First-principles data

[GGA-PBE] mercury zinc sulfide HgZn4S5 in R3m, no. 160, +1.2% shear strain between [0001] and [11-20] (remark: doubtful): calculated smallest direct gap = 0.922 eV
[GGA-PBEsol] CoNiO4, sheet, -2% uniaxial strain along a shortest lattice vector: calculated band gap = 0.0 eV
[PET-OMAD-S (machine-learned potential)] Cd4SeTe3 in P3m1, no. 156, +1% biaxial strain in the (0001) plane: volume = 33 Å³/atom
[GGA-PBEsol] InGa2As2Sb in Imm2, no. 44, +2% biaxial strain in the (001) plane: lowest optical phonon at the zone centre (negative if imaginary) = 46.51 cm⁻¹
[SevenNet-l3i5+D3(BJ) (machine-learned potential)] Se3Cl2 in P21/c, no. 14: shear modulus (Hill average) = 6.28 GPa, Young's modulus (Hill average) = 16.42 GPa, Poisson's ratio (Hill average) = 0.308
[GFN1-xTB (tight binding)] GeSi9 in I-4m2: volume = 22 Å³/atom
[DFT-LDA] GePb5 in P3m1 (remark: doubtful: it includes the strain energy of another functional's geometry): formation energy = 0.3 eV/atom
[GGA-PBEsol] alpha-bismuth oxide, -1.5% biaxial strain in the (010) plane: hole mass (harmonic mean over directions) = 1.236 m_e, energy relative to the unstrained cell = 3.613 meV/atom, mean in-plane stress, positive in tension = -2.228 GPa
[GGA-PBE] inverse Heusler Fe2NiSi: volume = 11 Å³/atom
[SevenNet-l3i5 (machine-learned potential)] magnesium zinc oxide MgZnO2 in P3m1, no. 156, +0.5% biaxial strain in the (0001) plane: volume = 12 Å³/atom
[GW (G₀W₀@PBE)] aluminum arsenide, +0.75% biaxial strain in the (001) plane: calculated band gap = 2.0 eV; vs observed: unstrained AlAs (F-43m): band gap = 2.16 eV (298 K)
[GGA-PBEsol] ZrTa2C2Si in P-3m1, no. 164: formation energy = -0.6 eV/atom
[PBE+U] europium gadolinium fluoride EuGd2F8 in C2/m, no. 12: lattice constant a = 7.087 Å, lattice constant b = 10.53 Å, lattice constant c = 4.325 Å, β of the conventional cell = 101.8 °
[GGA-PBE] PbAs2S4 in Pnma, +0.75% biaxial strain in the (010) plane: energy relative to the unstrained cell = 0.144 meV/atom, mean in-plane stress, positive in tension = 0.234 GPa
[DFT-LDA] SnGe3Se4 in Pm, no. 6, -1% uniaxial strain along [100] (remark: doubtful): hole mass (harmonic mean over directions) = 0.369 m_e
[r2SCAN meta-GGA] GeSi5N8 in Pm, no. 6, -1% biaxial strain in the (010) plane: lattice constant a = 7.586 Å, lattice constant b = 2.946 Å, lattice constant c = 7.606 Å, density = 3.660 g/cm³, mean distance to the nearest neighbour = 1.726 Å, shortest distance from Si to its first shell of neighbours = 1.702 Å
[SevenNet-l3i5 (machine-learned potential)] InGaS3 in C2/m: lowest optical phonon at the zone centre (negative if imaginary) = -57.07 cm⁻¹
[GGA-PBEsol] PdTiGe2 in Pmm2: density of states at the Fermi level = 0.624 states/eV per atom, mean Fermi velocity = 3.648 10⁵ m/s
[r2SCAN meta-GGA] In2GaAs2Sb in P-3m1, no. 164, -0.8% biaxial strain in the (0001) plane (remark: without LO-TO splitting): highest zone-center phonon frequency = 151 cm-1
[PET-OMat-S+D3(BJ) (machine-learned potential)] ScAl5N6 in C2/m: formation energy = -1.5 eV/atom
[GGA-PBEsol] RuIr in R-3m: calculated band gap = 0.0 eV
[BLYP] SnSi2O6 in C222, no. 21, at 4 GPa (remark: doubtful): hole mass (harmonic mean over directions) = 2.352 m_e
[PET-OMAD-S (machine-learned potential)] Sn2CSi in P3m1, no. 156: formation energy = 0.5 eV/atom
[DFT-LDA] Na3Au in Fm-3m: volume = 22 Å³/atom
[PET-OMat-S (machine-learned potential)] hafnium zirconium nitride HfZrN2 in P-6m2, no. 187: shear modulus (Hill average) = 125.1 GPa, Young's modulus (Hill average) = 317.6 GPa, elastic constant C11 = 426.4 GPa, elastic constant C12 = 138.1 GPa, elastic constant C13 = 90.60 GPa, elastic constant C33 = 585.1 GPa
[PET-OMat-S (machine-learned potential)] B1 strontium oxide: volume = 18 Å³/atom; vs observed: volume = 14.99 Å³/atom (diffraction)
[DFT-LDA] Na-Ga compound NaGa4 in I4/mmm, no. 139, -3.6% biaxial strain in the (001) plane: density of states within about 0.2 eV of the Fermi level = 0.198 states/eV per atom
[GGA-PBEsol] Na3AgO3 in P42/mnm: formation energy = -1.0 eV/atom
[HSE06@PBE] Mo4S3Se4Te in Pm, no. 6, -1% uniaxial strain along [010]: calculated smallest direct gap = 1.540 eV
[SevenNet-l3i5 (machine-learned potential)] In5AlSb2As4 in Pmm2, no. 25: formation energy = -0.2 eV/atom
[HSE06@PBE] indium monotelluride in R3m, no. 160, at 1.5 GPa: calculated band gap = 0.6 eV; vs observed: InTe (tetragonal TlSe-type, I4/mcm) at ambient pressure: band gap = 0.4 eV (77 K, scanning tunnelling spectroscopy)
[GGA-PBE] tetragonal BaTiO3 in P4mm (remark: without LO-TO splitting): highest zone-center phonon frequency = 573 cm-1; vs observed: highest zone-centre phonon = 515 cm⁻¹ (single crystal, Raman)